Computed values

Calculations on FeZnGe2O6 [R3, #146] with DFT-PBEsol yield a mean density of states in a window of roughly ±0.2 eV centred on EF of 0.491 states/eV per atom, a spin polarization near the Fermi level of -98.09 % and a largest single-site spin moment (m_max) of 3.473 μ_B. Calculations on MgTcF6 [R-3, #148] (at a pressure of 20 GPa) with MS0 yield a calculated E_gap of 0.00 eV. Calculations on KAgO2 [Pmmm, #47] (biaxially strained by -3% in the (001) plane) with SCAN yield a strain energy Es of 13.36 meV per atom and a mean in-plane stress σ∥ (positive = tensile) of -4.591 GPa. Calculations on CsLuZnF6 [P312] with DFT-PBEsol yield an isotropic shear modulus μ (Hill approximation) of 12.14 GPa, an aggregate Young's modulus Y (VRH) of 32.32 GPa, an elastic stiffness c11 of 63.61 GPa, an elastic stiffness c12 of 36.84 GPa and an elastic stiffness c13 of 19.04 GPa. With DFT-PBEsol, we obtain for Ir3Co [I4/mmm, #139] (+1% uniaxial deformation along [001]) (remark: doubtful) a magnetocrystalline anisotropy energy (positive for an easy axis) of -0.478 meV per atom and a K_MCA (> 0 for an easy axis) of -5.788 MJ/m³. With RPA@r²SCAN, we obtain for MoRhNiAg [P4mm, #99] (remark: doubtful: it includes the strain energy of another functional's geometry) a ΔHf of 0.24 eV atom⁻¹. With PET-OMat-S (machine-learned potential), we obtain for Co10FeCu [Cm] an isotropic shear modulus μ (Hill approximation) of 80.97 GPa, an aggregate Young's modulus Y (VRH) of 199.5 GPa, a Poisson's ratio (Voigt–Reuss–Hill average) of 0.232, a longitudinal wave velocity of the polycrystalline aggregate of 5.080 km/s, a polycrystalline transverse sound velocity of 3.002 km/s and an elastic-constant Debye temperature TD of 446.4 K. With DFT (LDA), we obtain for CrFe4Rh [F-43m, #216] (biaxially strained by +2.25% in the (001) plane) (remark: doubtful) a mean density of states in a window of roughly ±0.2 eV centred on EF of 0.949 states/eV per atom, a spin polarization near the Fermi level of 25.35 %, a largest single-site spin moment (m_max) of 1.679 μ_B, a magnetocrystalline anisotropy energy (positive for an easy axis) of -0.032 meV per atom, a K_MCA (> 0 for an easy axis) of -0.459 MJ/m³ and an orbital magnetic moment of the most magnetic element of 0.013 μ_B. With PBEsol+SOC, we obtain for MnFeGe [P63/mmc, #194] (at a pressure of 9 GPa) a calculated E_gap of 0.00 eV. With PET-OMat-S+D3(BJ) (machine-learned potential), we obtain for C6H8I4Hg2N2 [P-1, #2] a V/N of 17.5 Å^3/atom. With DFT-r2SCAN, we obtain for TaCu2Al5 [I4/mmm, #139] (at a pressure of 6 GPa) a compression modulus of 156 GPa. With DFT-HSE06, we obtain for BaSr3SeTe3 [Amm2, #38] (biaxially strained by -1% in the (010) plane) a V/N of 36.7 Å^3/atom. Calculations on Au4Pd4Ge [I4/mmm] with DFT-HSE06 yield a calculated E_gap of 0.00 eV. With HSE06+BSE, we obtain for Mg2PbCl6 [P-31m] a lowest direct exciton binding energy of 0.799 eV, an E_opt (first bright exciton) of 4.463 eV and a n_BSE(589 nm) of 2.076. Calculations on BaCaMnO4 [Fmm2, #42] with DFT (LDA) yield a magnetization M of 0.00 Bohr magnetons per atom. Calculations on RbKCuP [P21/m, #11] with PET-OMat-S (machine-learned potential) yield a V/N of 28.4 Å^3/atom. With DFT-PBEsol, we obtain for Mn2CoSn [F-43m, #216] (at a pressure of 10 GPa) (remark: doubtful) a mean density of states in a window of roughly ±0.2 eV centred on EF of 0.988 states/eV per atom, a mean Fermi velocity ⟨vF⟩ of 1.038 10⁵ m/s, a spin polarization near the Fermi level of 94.11 % and a largest single-site spin moment (m_max) of 2.695 μ_B. Calculations on PdSeBr [C2/m] with r²SCAN+rVV10 yield a unit-cell edge length a of 13.38 Å, a b-axis lattice constant of 3.534 Å, a c lattice constant of 7.314 Å, a density of 6.063 g/cm³, a mean nearest-neighbour (NN) spacing of 2.442 Å and a conventional unit-cell parameter β of 122.8 deg. Calculations on HgAsP [P3m1, #156] with DFT-r2SCAN (remark: doubtful: it relaxed to a cell whose proportions differ from the given one's by over 8%) yield a ΔHf of 0.04 eV atom⁻¹. Calculations on Zr2TiCo3Cu6 [Fmmm, #69] (biaxially strained by +1.6% in the (001) plane) with DFT-HSE06 yield a V/N of 13.3 Å^3/atom. Calculations on Cu7Pd2 [P-31m, #162] with PET-OMat-S (machine-learned potential) yield an elastic stiffness c44 of 47.15 GPa, a Poisson's ratio (Voigt–Reuss–Hill average) of 0.348, a longitudinal wave velocity of the polycrystalline aggregate of 4.757 km/s, a polycrystalline transverse sound velocity of 2.297 km/s and an elastic-constant Debye temperature TD of 329.4 K. Calculations on C8H2Cl4O4 [C2/m, #12] (at a pressure of 6 GPa) with evGW0@r²SCAN yield a calculated E_gap of 5.44 eV. Calculations on HgSnSTe [P4/mmm, #123] with PET-MAD-S 1.6 (machine-learned potential) yield a V/N of 27.0 Å^3/atom. With r²SCAN-L, we obtain for ScAuV2O7 [C2, #5] a conduction-band effective mass of 3.05 m_e. With DFT-HSE06, we obtain for V4O9 [Pnma, #62] (ε = +1.5% along [010], all other strain components zero) (remark: doubtful: the run may have ended in a false, metastable or unconverged electronic or spin state) a calculated E_gap of 0.00 eV. With DFT-r2SCAN, we obtain for PdCu2Si [I4/mmm, #139] a calculated E_gap of 0.00 eV. Calculations on Cs2Zn2SbP [P-6m2, #187] (ordered P-6m2 structure with 50% unlike-atom pairs) with DFT-HSE06 yield a calculated E_gap of 0.81 eV. Calculations on Ga7Sb3As4 [R3m, #160] with MACE-MPA-0 (machine-learned potential) yield a V/N of 26.3 Å^3/atom. Calculations on Ba3GeTe4 [P4/mmm, #123] with MACE-MPA-0 (machine-learned potential) yield a V/N of 40.5 Å^3/atom. When PtSbSe (P213) is measured, a = 6.33 Å. Calculations on PtSbSe [P213, #198] with DFT-PBEsol yield a unit-cell edge length a of 6.331 Å, a density of 10.36 g/cm³, a mean nearest-neighbour (NN) spacing of 2.624 Å and a minimum distance from Pt to any other atom of 2.614 Å. Calculations on MgLi2TiS4 [I-42m, #121] with MACE-MPA-0 (machine-learned potential) yield an isotropic shear modulus μ (Hill approximation) of 15.53 GPa, an aggregate Young's modulus Y (VRH) of 40.76 GPa, an elastic stiffness c11 of 52.28 GPa, an elastic stiffness c12 of 33.96 GPa, an elastic stiffness c13 of 27.31 GPa and an elastic stiffness c33 of 45.85 GPa. Calculations on SiS2 [P6322] with HSE06+D3(BJ) yield a calculated smallest direct gap of 2.828 eV.